We ran GGA-PBEsol on monoclinic TiSi3O8 (space group C2) (external pressure of 9 GPa) and found that its reciprocal of the direction-averaged inverse hole effective mass is 1.797 mₑ.
We ran rev-vdW-DF2 on SnZr3O8 (space group Amm2) (on the lattice of CeZr3O8) (remark: doubtful) and found that its reciprocal of the direction-averaged inverse hole effective mass is 1.920 mₑ.
We ran GGA-PBEsol on YLaAl2O6 (space group P21/c) and found that its reciprocal of the direction-averaged inverse hole effective mass is 1.520 mₑ.
When monoclinic Sb2S3 (space group C2/m) is calculated with PBE+D3(BJ), the reciprocal of the direction-averaged inverse hole effective mass is 0.411 mₑ.
We ran revTPSS on monoclinic ordered Hf0.25Zr0.75O2 (space group Pm) and found that its reciprocal of the direction-averaged inverse hole effective mass is 2.224 mₑ.
When a freestanding sheet of GaTe (with the lattice vectors of GaSe) is calculated with revTPSS (remark: doubtful), the reciprocal of the direction-averaged inverse hole effective mass is 0.176 mₑ.
We ran GGA-PBEsol on hexagonal WO3 (space group P6/mmm) (remark: doubtful) and found that its reciprocal of the direction-averaged inverse hole effective mass is 1.859 mₑ.
When trigonal Pb2SnI6 (space group P3m1) (ε_biax = +3% in the (0001) plane) is calculated with MS2, the reciprocal of the direction-averaged inverse hole effective mass is 1.880 mₑ.
Experimentally, unstrained MoS2 (2H, P63/mmc) has a hole mass of 0.8 m_e (in the basal plane, 20 K, ARPES). We ran PBE+D3(BJ) on 3R-MoS2 (space group R3m) ([0001]–[11-20] shear strain: +2.25%) and found that its reciprocal of the direction-averaged inverse hole effective mass is 0.685 mₑ, its strain energy per atom is 0.621 meV per atom and its shearing stress is 0.512 GPa.
We ran GGA-PBE on rhombohedral Li2ZrMoO6 (space group R3) ([11-20]–[0001] shear strain: +4.5%) (remark: doubtful) and found that its reciprocal of the direction-averaged inverse hole effective mass is 2.407 mₑ.
When tetragonal rutile SnO2 is calculated with PBEsol+U, the reciprocal of the direction-averaged inverse hole effective mass is 1.383 mₑ.
In experiments on LiNbO3 (R3c), the shear modulus is 68 GPa, the Young's modulus is 170 GPa, the C11 is 203 GPa (single crystal), the C12 is 54 GPa (trigonal, single crystal, 298 K, adiabatic) and the C13 is 75 GPa (trigonal, single crystal, 293 K, ultrasonic). When ferroelectric LiNbO3 (space group R3c) is calculated with GGA-PBE, the reciprocal of the direction-averaged inverse hole effective mass is 2.049 mₑ, the isotropic shear modulus μ (Hill approximation) is 55.19 GPa, the polycrystalline Young's modulus (Hill) is 140.5 GPa, the elastic stiffness coefficient c11 is 182.7 GPa, the elastic stiffness coefficient c12 is 57.78 GPa and the elastic stiffness coefficient c13 is 58.72 GPa.
We ran r2SCAN meta-GGA on Ba2BiSbO6 (space group Fm-3m) (+1.2% biaxial strain in the (001) plane) and found that its reciprocal of the direction-averaged inverse hole effective mass is 0.627 mₑ, its strain energy per atom is 3.705 meV per atom and its mean in-plane normal stress in the tension-positive convention is 3.340 GPa.
Experiment gives unstrained SiC (6H, P63mc) a hole mass of 1 m_e. We ran WC on moissanite-6H (SiC) (ε_[11-20] = +1%, uniaxial) and found that its reciprocal of the direction-averaged inverse hole effective mass is 0.637 mₑ.
When a freestanding sheet of BiSbSeTe2 (uniaxially strained in-plane by +3.2%, normal to a shortest lattice vector) is calculated with r2SCAN meta-GGA, the reciprocal of the direction-averaged inverse hole effective mass is 0.496 mₑ.
We ran GGA-PBEsol on monoclinic PbMg3Se2Te2 (space group Cm) and found that its reciprocal of the direction-averaged inverse hole effective mass is 0.674 mₑ.
We ran GGA-PBEsol on willemite-II Si3N4 (space group I-43d) (remark: doubtful) and found that its reciprocal of the direction-averaged inverse hole effective mass is 1.323 mₑ.
We ran GGA-PBE on ZnSiN2 (space group P3m1) and found that its reciprocal of the direction-averaged inverse hole effective mass is 0.580 mₑ, its isotropic shear modulus μ (Hill approximation) is 91.43 GPa, its polycrystalline Young's modulus (Hill) is 231.8 GPa, its elastic stiffness coefficient c11 is 299.4 GPa and its elastic stiffness coefficient c12 is 113.1 GPa.
When TiSiO4 (space group Cmmm) (on the lattice of SnSiO4) is calculated with GGA-PBEsol, the reciprocal of the direction-averaged inverse hole effective mass is 1.680 mₑ.
When cubic RbCdF3 (space group Pm-3m) is calculated with GGA-PBE (remark: doubtful), the reciprocal of the direction-averaged inverse hole effective mass is 1.071 mₑ.
We ran GGA-PBEsol on trigonal B2CS (space group P3m1) and found that its reciprocal of the direction-averaged inverse hole effective mass is 0.540 mₑ.
When orthorhombic Ca2GeO4 (space group Pbam) is calculated with BLYP, the reciprocal of the direction-averaged inverse hole effective mass is 1.984 mₑ.
When a freestanding sheet of ordered Cd0.75Zn0.25Cl2 is calculated with AM05 (remark: doubtful), the reciprocal of the direction-averaged inverse hole effective mass is 1.314 mₑ.
We ran r2SCAN meta-GGA on Cs3NbO8 (space group I-42m) (remark: doubtful) and found that its reciprocal of the direction-averaged inverse hole effective mass is 5.193 mₑ.
When trigonal MgGe2ZrO5 (space group P3m1) is calculated with r2SCAN meta-GGA, the reciprocal of the direction-averaged inverse hole effective mass is 4.294 mₑ.
When tetragonal K2Si2O5 (space group I4_1/a) (ε_biax = -2% in the (110) plane) is calculated with PBE+D3 (remark: doubtful), the reciprocal of the direction-averaged inverse hole effective mass is 4.828 mₑ.
We ran GGA-PBEsol on monoclinic ordered CuIn0.5Al0.5O2 (space group P2/m) and found that its reciprocal of the direction-averaged inverse hole effective mass is 1.167 mₑ.
We ran GGA-PBEsol on orthorhombic ordered Sn0.5Si0.25Ge0.25O2 (space group Pmmm) (ε_[100] = -0.5%, uniaxial) and found that its reciprocal of the direction-averaged inverse hole effective mass is 1.677 mₑ, its strain energy per atom is 0.307 meV per atom and its uniaxial stress (tension positive) is -1.725 GPa.
When tetragonal LaNaTi2O6 (space group P4/mmm) is calculated with r2SCAN+D3(BJ) (remark: doubtful), the reciprocal of the direction-averaged inverse hole effective mass is 1.225 mₑ.
We ran r2SCAN+SOC on rhombohedral YGa2AlN4 (space group R3m) (remark: doubtful) and found that its reciprocal of the direction-averaged inverse hole effective mass is 0.557 mₑ.
When trigonal Zr3Si5C8 (space group P3m1) (ε_[0001] = +2%, uniaxial) is calculated with DFT-LDA, the reciprocal of the direction-averaged inverse hole effective mass is 0.342 mₑ.
When tetragonal NaLaZr2O6 (space group P4/mmm) is calculated with PBEsol+U (remark: doubtful), the reciprocal of the direction-averaged inverse hole effective mass is 1.642 mₑ.